Simulation summary

## hexagonal AuInO2(10-10) surface (P63/mmc)
DFT-r2SCAN results
surface energy: 0.82 J/m²

## orthorhombic AgInTeS (I212121)
DFT-HSE06 results
computed smallest direct band-gap energy Eg,dir: 1.16 eV
computed SOC-corrected band gap: 1.01 eV
theoretical density: 5.44 g/cm³
energy above the convex hull of competing phases: 32 meV per atom

## Zr4C2O (C2/m)
anisotropic Eliashberg theory in r2SCAN results
superconducting transition temperature from anisotropic Eliashberg theory with the r2SCAN functional: 0.2 K

## double perovskite Ba2NiMoO6 (Fm-3m), temperature: 300
Boltzmann equation in the hybrid HSE06 results
remark: without scattering by spins
orientationally averaged κph at T = 300 K from the BTE with HSE06 force constants: 5.78 W m-1 K-1
κL along the lowest-κ direction at 300 K (HSE06, BTE): 5.78 W m-1 K-1
ratio of largest to smallest principal lattice thermal conductivity at 300 K from the phonon Boltzmann equation at the HSE06 level: 1.00

## hexagonal Zr5CSb3 (P63/mcm)
DFT-r2SCAN results
enthalpy of formation: -0.88 eV atom⁻¹

## hexagonal HfSn2 (P6/mmm)
r2SCAN+rVV10 results
shear modulus μ: 20 GPa
tensile modulus: 56 GPa

## monoclinic HfTi5N5 (C2/m)
DFT-r2SCAN results
plasma energy ħω_p (r2SCAN): 3.69 eV
electrical resistivity of a square nanowire 8 nm wide at 300 K (r2SCAN): 52.0 uOhm cm
phonon contribution to the resistivity at 77 K (Ziman formula, r2SCAN meta-GGA): 2.95 uOhm cm
Drude relaxation time at 300 K (r2SCAN): 8.5 fs
relative temperature coefficient of the electron-phonon resistivity, d(ln ρ)/dT, at 300 K: 0.449 % per K
ρ_max/ρ_min over crystal directions in r2SCAN: 1.70

## orthorhombic nickel(II) arsenate
r2SCAN+U results
V/N: 10.5 Å3/atom
experimental value: volume = 10.51 Å³/atom (diffraction)